## LiCoCl3 in Cmc21
rev-vdW-DF2 results
directional harmonic mean hole mass ⟨1/m_h*⟩⁻¹: 2.510 mₑ
max. atomic spin moment m_s: 2.418 Bohr magnetons

## V2PdAu in P4/mmm
DFT (PBEsol) results
bulk elastic modulus: 215 GPa

## Fe3Pt in P2/m
BEEF-vdW results
volume per atom: 13 Å³ per atom
measured: Fe3Pt (Pm-3m): volume 12.97 Å³/atom (diffraction)

## Fe3Al4 in I4/mmm
hybrid DFT (HSE06) results
calculated band gap: 0.0 eV

## BaBiN3 in Pm-3m
DFT (r2SCAN) results
density ρ: 7.686 g/cm3
average nearest-neighbour interatomic distance: 2.370 Å
cell length a: 4.378 Å
average N-site bond length (2 nearest neighbors): 2.189 Å

## RuInO4 in P21/c, +1.5% biaxial strain in the (001) plane
PBEsol+DMFT results
maximum long-time d-shell magnetic moment in the paramagnetic phase: 2.302 Bohr magnetons
largest instantaneous d-shell magnetic moment: 2.638 Bohr magnetons

## ordered PbMg3Se2Te1.5S0.5 in Fmm2, (001)-plane biaxial strain: -2%
CHGNet 0.3.0 (machine-learned potential) results
strain energy: 1.195 meV per atom
mean biaxial stress (tension positive): -0.311 GPa

## La3CuN3 in P4/mmm
MACE-MPA-0 (machine-learned potential) results
remark: without LO-TO splitting
ω_max(Γ): 485 cm^-1